Simulation summary

Q: What does r²SCAN give for La8CoNiIr2 (Cmmm, orthorhombic)?
A: The volume is 32.8 Å3/atom.

Q: What does r²SCAN give for Ca4Y3ScSe8 (R-3m, rhombohedral)?
A: The volume is 24.3 Å3/atom.

Q: What does r²SCAN give for Zn (R-3m, rhombohedral)?
A: The volume is 14.6 Å3/atom.
In experiments on Zn (P63/mmc), the volume is 15.21 Å³/atom (diffraction).

Q: What does r²SCAN give for Sr4MgRu3O12 (Im-3m, cubic)?
A: The volume is 12.2 Å3/atom.

Task: estimate the r²SCAN result for CeCuPb (P6_3/mmc, hexagonal).
Answer: volume 25.2 Å3/atom

Q: What does r²SCAN give for Mg3ZrPt4 (P4/mmm)?
A: The volume is 16.1 Å3/atom.

Task: estimate the r2SCAN+rVV10 result for BaAu2Br8 (I422).
Answer: volume 32.9 Å3/atom

Task: estimate the r2SCAN+U result for TlNiO3 (Pnma).
Answer: volume 10.7 Å3/atom
Experiment gives TlNiO3 (P21/c) a volume of 10.66 Å³/atom (diffraction).

Task: estimate the r2SCAN+rVV10 result for TlAg2InBr6 (R3, rhombohedral).
Answer: volume 29.7 Å3/atom

Task: estimate the r²SCAN result for Sc3Au4Al2 (C2/m, monoclinic).
Answer: volume 18.5 Å3/atom

Q: What does r2SCAN+rVV10 give for Cs3Sm3ZrS8 (R-3m, rhombohedral)?
A: The volume is 30.6 Å3/atom.

Q: What does r²SCAN give for Sr2PdAl2 (C2/c, monoclinic)?
A: The volume is 27.1 Å3/atom.